Simulation summary

At the PET-OMat-S (machine-learned potential) level, tetragonal ZrO2 (-1.5% biaxial strain in the (110) plane) shows a V/N of 11.3 Å3/atom. Experiment gives unstrained ZrO2 (P42/nmc) a volume of 11.13 Å³/atom (diffraction).
At the EAM (force field) level, tetragonal PdPt3Fe12 (I4/mmm) shows a V/N of 12.1 Å3/atom.
At the DFT-PBEsol level, monoclinic ordered Ba0.5Sr0.5Sb2O6 (P2/m) (+2.25% uniaxial strain along [100]) shows a V/N of 15.4 Å3/atom.
According to MACE-MPA-0 (machine-learned potential), K3Re2OBr10 (I4/mmm) (-3% uniaxial strain along [001]) has a V/N of 33.2 Å3/atom.